First-principles data

crystal  space group  system  method  remark  volume per atom [Å³/atom]  expt.
tetragonal BaSrIrO4  I4mm, tetragonal  -  SevenNet-l3i5 (machine-learned potential)  -  15.1  -
trigonal Mg4Ta2O9  P321, trigonal  -  PBEsol  -  11.2  Mg4Ta2O9 (P-3c1): volume 10.82 Å³/atom (diffraction)
LaAgSeSO8  P3m1  -  PBEsol  -  15.6  -
monoclinic Pd2Cu2Sn  C2/m, monoclinic  (001) biaxial strain, ε = +3%  PBEsol  -  14.7  -
monoclinic O2ClF  Cc, monoclinic  -  HSE06+D3  doubtful: two programs disagree under rev-vdW-DF2  16.8  -
cubic SrSnS3  Pm-3m, cubic  -  r2SCAN  -  25.1  -
trigonal In4Ga2N3As3  P3m1, trigonal  (0001) biaxial strain, ε = +1.5%  PET-OMat-S (machine-learned potential)  -  21.0  -
tetragonal Cu4Ga  I-42m, tetragonal  -  PET-OMat-S (machine-learned potential)  -  14.2  -
monoclinic Cu4PbSiS4Se2  Cm, monoclinic  -  r2SCAN  -  20.3  -
KNiO6I  P312  -1.2% uniaxial strain along [0001]  vdW-DF-C09  -  14.5  -
orthorhombic Cd5ZnSTe5  Pmm2, orthorhombic  -  HSE06  -  32.4  -
monoclinic CaNaAuGeS4  C2, monoclinic  (010) biaxial strain, ε = -3%  MACE-MPA-0 (machine-learned potential)  -  23.5  -